Computed values

## Mo2Ni3Ru3 (P-6m2)
HSE06 results
computed VBM–CBM gap: 0.0 eV

## Co4MoTi3 (R-3m)
TM results
remark: doubtful
computed VBM–CBM gap: 0.0 eV

## GaIn3Mg12Zn2 (P-6), +3% biaxial strain in the (10-10) plane, other dimensions held
PBEsol results
computed VBM–CBM gap: 0.0 eV

## CGd3Sn (Pm-3m)
optPBE-vdW results
computed VBM–CBM gap: 0.0 eV

## BeHg3S2Te2 (R3m), on the lattice of BeCd3S2Te2
SG4 results
computed VBM–CBM gap: 0.0 eV

## tetragonal Mo5Si3 (I4/mcm), at 6 GPa
r2SCAN results
computed VBM–CBM gap: 0.0 eV
expt.: Mo5Si3 (I4/mcm) at ambient pressure: band gap 0 eV (metallic, no gap)

## Al2S4Te (C2/m)
HSE06+D3 results
computed VBM–CBM gap: 2.5 eV

## Cu2Cr3SbSe8 (R-3m), spins up-up-down
HSE06 results
computed VBM–CBM gap: 0.0 eV

## Bi2O6RuTi (R-3m), at 1.5 GPa
HSEsol results
computed VBM–CBM gap: 0.6 eV

## Fe2Ni5Pt4Ru2 (Cm)
r2SCAN results
computed VBM–CBM gap: 0.0 eV

## Ba2IKO6 (Fm-3m)
HSE06 results
computed VBM–CBM gap: 5.1 eV

## C54 titanium digermanide (Fddd), +1% biaxial strain in the (010) plane, other dimensions held
rVV10+SOC results
computed VBM–CBM gap: 0.0 eV
expt.: unstrained TiGe2 (Fddd): band gap 0 eV (metallic, no gap)

## M'-yttrium tantalate
optPBE-vdW results
computed VBM–CBM gap: 4.1 eV
expt.: band gap 5.1 eV (powder, absorption edge and luminescence excitation)

## TiBi (Pm-3m)
r2SCAN results
computed VBM–CBM gap: 0.0 eV

## Cd4CsKNa2P4 (I4mm), on the lattice of CsKNa2Mg4P4
HSE06 results
computed VBM–CBM gap: 0.8 eV

## Co3Au3Sn2 (Pm), on the lattice of Co3Cu3Sn2
HISS results
computed VBM–CBM gap: 0.0 eV

## Cd6STe5 (C2/m)
r2SCAN results
computed VBM–CBM gap: 0.0 eV

## BrF6Li (R-3m)
HSE06 results
computed VBM–CBM gap: 4.9 eV

## HfPd2In (P4/mmm)
AM05 results
computed VBM–CBM gap: 0.0 eV
expt.: HfPd2In (Heusler, Fm-3m): band gap 0 eV (a metal, no gap)

## Ge3Hf2Ru2Si (Amm2), on the lattice of Hf2Ni2SiGe3
PBEsol results
computed VBM–CBM gap: 0.0 eV

## Al4CdCoO8 (F-43m)
HSE06 results
computed VBM–CBM gap: 4.6 eV

## BrCl5Cs2KMo (I4mm)
DD-r2SCANH results
computed VBM–CBM gap: 5.8 eV

## LaNbP2 (R-3m), on the lattice of LaHfP2
LDA results
computed VBM–CBM gap: 0.0 eV

## BiPdRh (P4/nmm)
HISS results
computed VBM–CBM gap: 0.0 eV